Calculated properties

MgCdSe2 in P3m1 (-0.75% biaxial strain in the (11-20) plane) was studied in PBE+D4, where its calculated minimum vertical band gap equals 1.310 eV.
Within LAK, fluorite-type tin dioxide (constrained to the ZrO₂ lattice) is found to have a calculated minimum vertical band gap of 2.139 eV. As measured, unstrained SnO2 (rutile, P42/mnm) has a band gap of 3.7 eV.
YScSi₂O₇ in C2, no. 5 (+3.6% isotropic strain within the (001) plane) was studied in r2SCAN+D3(BJ)-ATM, where its calculated minimum vertical band gap equals 5.049 eV.
Within GW (G0W0@PBE), KMgP in P4/nmm, no. 129 is found to have a calculated minimum vertical band gap of 2.384 eV.
Within RPBE+D3, Bi₅SbTe₆ in P3m1, no. 156 (remark: doubtful: the gap is so narrow that the bands may be crossed or inverted) is found to have a calculated minimum vertical band gap of 0.106 eV.
Within HSE06@PBE, ordered Ge₀.₅Si₀.₅O₂ in P2₁, no. 4 (uniaxial strain ε = +2% along [100]) is found to have a calculated minimum vertical band gap of 5.891 eV.
Within HSE06@PBE, KBiTe₂ in R3̄m, no. 166 (+1.6% equibiaxial strain in (0001), other strain components zero) is found to have a calculated minimum vertical band gap of 1.686 eV.
Within PBE+D3(BJ), ZnS (zinc sulfide) in P6₃/mmc, no. 194 is found to have a calculated minimum vertical band gap of 1.859 eV. In experiments on ZnS (sphalerite, F-43m), the band gap is 3.7 eV (0 K).
Within PW91, CdSnO₂ in P2₁/m, no. 11 (at 8 GPa) (remark: doubtful: the gap is so narrow that the bands may be crossed or inverted) is found to have a calculated minimum vertical band gap of 0.720 eV.
ordered Sn₀.₇₅Si₀.₂₅O₂ in R3̄, no. 148 (+1% equibiaxial strain in (0001), other strain components zero) was studied in DFT (PBEsol), where its calculated minimum vertical band gap equals 1.157 eV.
Sr₃AlAs₃ in Cmce, no. 64 was studied in LAK, where its calculated minimum vertical band gap equals 1.464 eV.
Within HSE06@PBE, ordered Hf₀.₅Zr₀.₅Se₂ in P4/nbm, no. 125 is found to have a calculated minimum vertical band gap of 1.235 eV.
palmierite-type Ba₃Nb₂O₈ (uniaxial strain ε = +4.5% along [11̄00]) was studied in HSE06@PBE, where its calculated minimum vertical band gap equals 6.154 eV.
Within HSE06@PBE, MgZn₂Te₃ in P3m1, no. 156 (at 2 GPa) is found to have a calculated minimum vertical band gap of 2.234 eV.
Within GW (G0W0@PBEsol), zincblende germanium carbide in F4̄3m, no. 216 is found to have a calculated minimum vertical band gap of 4.400 eV.
Within GLLB-SC, anduoite (ruthenium diarsenide) is found to have a calculated minimum vertical band gap of 1.140 eV.
Within DFT (PBE), a 2D form of ordered Sn₀.₅Ge₀.₅Bi₂Te₄ (both in-plane lattice constants changed by +2.4%) is found to have a calculated minimum vertical band gap of 0.904 eV.
Within HSE06 hybrid DFT, ordered Ge₀.₅Sn₀.₅O₂ in Cmmm, no. 65 is found to have a calculated minimum vertical band gap of 2.807 eV.
Within DFT (PBEsol), NaF (sodium fluoride) in P6₃/mmc, no. 194 is found to have a calculated minimum vertical band gap of 5.517 eV. In the lab, NaF (Fm-3m) shows a band gap of 11.5 eV.
Within r2SCANh, W₂MoSi₆ in C222, no. 21 (+2.4% equibiaxial strain in (100), other strain components zero) is found to have a calculated minimum vertical band gap of 1.056 eV.
SrHfO₃ (strontium hafnate) in Cmcm, no. 63 was studied in HSE06@PBE, where its calculated minimum vertical band gap equals 5.744 eV. When SrHfO3 (Pnma) is measured, the band gap is 6.1 eV (film, spectroscopic ellipsometry).
NbW₂ReS₈ in Pmm2, no. 25 (ε = +1.6% along [001], all other strain components zero) was studied in rev-vdW-DF2 (remark: doubtful: the result may have an error that comes from the set-up or the analysis), where its calculated minimum vertical band gap equals 1.267 eV.
Within HSEsol, titanium dioxide-B is found to have a calculated minimum vertical band gap of 4.564 eV. As measured, TiO2 (anatase, I41/amd) has a smallest direct gap of 3.98 eV (experiment quoted from earlier work).
ordered CaZr₀.₅Ti₀.₅O₃ in Amm2, no. 38 was studied in WC (remark: doubtful: it relaxed to a cell whose proportions differ from the given one's by over 8%), where its calculated minimum vertical band gap equals 2.695 eV.